formula & space group & case & method & remark & calculated energy band gap [eV] & expt. \\
\hline
L21 MnFe$_{2}$Si & - & - & optPBE-vdW & - & 0.00 & - \\
Ni4 Pd1 Pt1 Ru2 & Pmm2 & -1% biaxial strain in the (010) plane & r2SCAN & - & 0.00 & - \\
CmPt$_{2}$ & Fd-3m & at 3 GPa & HSE06 & - & 0.00 & - \\
C1 Sn1 Y3 & Pm-3m & - & LDA & - & 0.00 & - \\
S3 Se2 Zn5 & R3m & -2.25% uniaxial strain along [0001], other dimensions held & PBEsol & - & 1.55 & - \\
Ta3VNi2 & Fmm2 & - & HISS & - & 0.00 & - \\
Co1 Mn1 V6 & Cmmm & -0.75% biaxial strain in the (010) plane & HISS & - & 0.00 & - \\
InAl4AsSb4 & Imm2 & on the lattice of GaAl4AsSb4 & HSE06 & - & 1.74 & - \\
C2 Co6 Ga1 Mg1 & Fm-3m & - & BEEF-vdW & - & 0.00 & - \\
C20H8Se2 & P21/c & - & RS-DDH & - & 3.24 & - \\
Ga3 Ti5 & Cmmm & - & HISS+SOC & - & 0.00 & - \\
Cu1 Mg1 Se4 Zn2 & I-42m & +2% uniaxial strain along [100] & r2SCAN & - & 0.00 & - \\
Ge1 N1 Y3 & Pm-3m & on the lattice of La3GeN & HSE06 & - & 0.00 & - \\
krypton & Fm-3m & at 4 GPa & evGW0@r2SCAN & - & 11.63 & Kr (solid, Fm-3m) at ambient pressure: band gap = 11.61 eV \\
Mg2 P4 Sr3 & C2/m & +2% biaxial strain in the (100) plane & r2SCAN0 & doubtful & 1.38 & - \\
B1 Ga1 P2 & P-4m2 & - & PBEsol & - & 0.23 & - \\
C$_{2}$H$_{6}$Cd & P2$_{1}$/c & - & r2SCAN+D3(BJ) & - & 4.14 & - \\
Mo1 Pt2 Se5 Te1 & Cm & - & PBE0 & - & 1.02 & - \\
Cu2 La1 Li1 Ni2 & P-3m1 & - & LDA & - & 0.00 & - \\
anti-ThCr2Si2-type Gd$_{2}$BiO$_{2}$ & - & - & r2SCAN & - & 0.00 & - \\
δ-gallium selenide & - & +3% shear strain between [1-100] and [11-20] & GLLB-SC & - & 1.72 & GaSe (P63mc): band gap = 2.3 eV (film, 3 layers, 77 K, scanning tunnelling spectroscopy) \\
TiAu4 & I4/m & - & HSEsol & - & 0.00 & - \\
C$_{4}$H$_{5}$BrN$_{2}$O & P-1 & at 2 GPa & r2SCAN+D3(BJ) & - & 3.85 & - \\
Ga1 Pd1 Sn1 & R3m & - & PBEsol+DMFT & - & 0.00 & - \\
Al5 As2 Bi2 N1 & R3m & on the lattice of Al5NAs2Sb2 & HSE06 & - & 0.00 & - \\
Cl4 H2 Si2 & P2$_{1}$/c & at 6 GPa & EV93 & - & 4.67 & - \\
indium arsenide & Cmcm & - & LAK & - & 0.00 & InAs (cubic, F-43m): band gap = 0.36 eV (300 K) \\
Ti4O5 & I4/m & +2% biaxial strain in the (001) plane & HSE06 & - & 0.00 & - \\
Hg1 Se1 Sn1 Te1 & Amm2 & - & HISS & - & 0.00 & - \\
C$_{6}$H$_{11}$NO$_{5}$ & P1 & +1.5% uniaxial strain along [010] & HSE06+D3(BJ) & - & 6.63 & - \\
Al1 Au4 Ga1 & Pmc2$_{1}$ & - & HSE06 & - & 0.00 & - \\
Ag2 Au1 Te2 & C2/m & - & LDA & - & 0.00 & - \\